First-principles data

Calculations on ScAg5F8 (space group C2) with r2SCAN yield a net moment of 0.00 μB/atom. With HSE06+D3, we obtain for chalcopyrite AlCuSe2 (space group I-42d) a volume of 21.0 Å³/atom. In experiments on AlCuSe2 (I-42d), the volume is 21.54 Å³/atom (diffraction). Calculations on In3Co2La9 (space group P-3m1) with r2SCAN yield a volume of 31.2 Å³/atom. Calculations on MgHgZn2Se4 (space group I-42m) with r2SCAN yield an electronic permittivity by r2SCAN of 6.51. With HSE06+D3, we obtain for Na6WN4 (space group P42/nmc) a calculated band gap of 2.71 eV. With Boltzmann equation in r2SCAN, we obtain for MgSiAsP (space group Cc) (temperature: 300) a mean lattice thermal conductivity at 300 K by the Boltzmann equation in r2SCAN of 18.64 W/(m K), a lattice thermal conductivity in its worst direction at 300 K by the Boltzmann equation in r2SCAN of 17.31 W/(m K), a ratio of the best direction's lattice thermal conductivity to the worst's at 300 K by the Boltzmann equation in r2SCAN of 1.21, a mean width of the phonons, as a share of their frequency, at 300 K by the Boltzmann equation in r2SCAN of 0.66 % and a share of the lattice thermal conductivity that is tunnelling between modes at 300 K by the Boltzmann equation in r2SCAN of 0.42 %. With r2SCAN, we obtain for AlNiMn (space group P63/mmc) (remark: the magnetic order is undecided) a net moment of 1.31 μB/atom. Calculations on spinel Fe2CdO4 with PBE0 yield an energy of formation of -1.56 eV/atom. Measurements on Fe2CdO4 (Fd-3m) find a formation enthalpy of -1065 kJ/mol (298 K). With strained cells' levels (r2SCAN, without spin-orbit coupling), we obtain for Cd2HgS3 (space group Cc) an electrons' deformation potential of 4.2 eV. Calculations on ZnHg2S3 (space group Cmc21) with r2SCAN yield a lattice thermal conductivity along a at 300 K by the Boltzmann equation in r2SCAN of 0.66 W/(m K), a lattice thermal conductivity along b at 300 K by the Boltzmann equation in r2SCAN of 0.70 W/(m K), a lattice thermal conductivity along c at 300 K by the Boltzmann equation in r2SCAN of 0.99 W/(m K), a free path beyond which half of the heat is carried at 300 K by the Boltzmann equation in r2SCAN of 31.5 nm, a mean lattice thermal conductivity with one isotope of each element at 300 K by the Boltzmann equation in r2SCAN of 0.79 W/(m K) and a share of the heat-carrying phonons' scattering that is by four-phonon collisions at 300 K by the Boltzmann equation in r2SCAN of 33.0 %. With the Boltzmann equation for a metal (on r2SCAN's electron-phonon coupling, with PBEsol's spin-orbit correction), we obtain for Hf2ScN2 (space group Immm) a mean free path of electrons at 300 K in r2SCAN, with any correction for spin-orbit coupling of 4.4 nm, a phonon-limited resistivity at 300 K in r2SCAN, with any correction for spin-orbit coupling of 36.31 μΩ cm, a resistivity at 300 K of a square wire 8 nm wide in r2SCAN, with any correction for spin-orbit coupling of 36.4 μΩ cm, a Drude lifetime of the electrons at 300 K in r2SCAN, with any correction for spin-orbit coupling of 7.4 fs, a ratio of the highest to the lowest resistivity by direction of 1.80 and a phonon-limited resistivity at 300 K along the best direction of 26.82 μΩ cm. With r2SCAN, we obtain for Zr4RhSi (space group P4/mcc) a resistivity at 300 K of a square wire 8 nm wide in r2SCAN, with any correction for spin-orbit coupling of 79.3 μΩ cm, a Drude lifetime of the electrons at 300 K in r2SCAN, with any correction for spin-orbit coupling of 6.1 fs, a phonon-limited resistivity at 77 K by Ziman's formula in r2SCAN, with any correction for spin-orbit coupling of 19.96 μΩ cm, a plasma energy in r2SCAN, with any correction for spin-orbit coupling of 2.71 eV, a rise of the phonon-limited resistivity with temperature at 300 K in r2SCAN, with any correction for spin-orbit coupling of 0.353 % per K and a ratio of the highest to the lowest resistivity by direction of 2.09. Calculations on δ′-NbN (space group P63/mmc) with anisotropic Eliashberg theory in r2SCAN yield a superconducting temperature by anisotropic Eliashberg theory in r2SCAN, with any correction for spin-orbit coupling of 0.0 K. Calculations on AlCd2AgSe4 (space group I-42m) with HSE06 yield a calculated band gap of 1.81 eV. Calculations on ThBC (space group P4122) with r2SCAN yield an energy of formation of -0.58 eV/atom. With HSE06, we obtain for InSmS3 (space group Pmc21) (remark: 4f levels left out) a calculated least direct gap of 2.37 eV.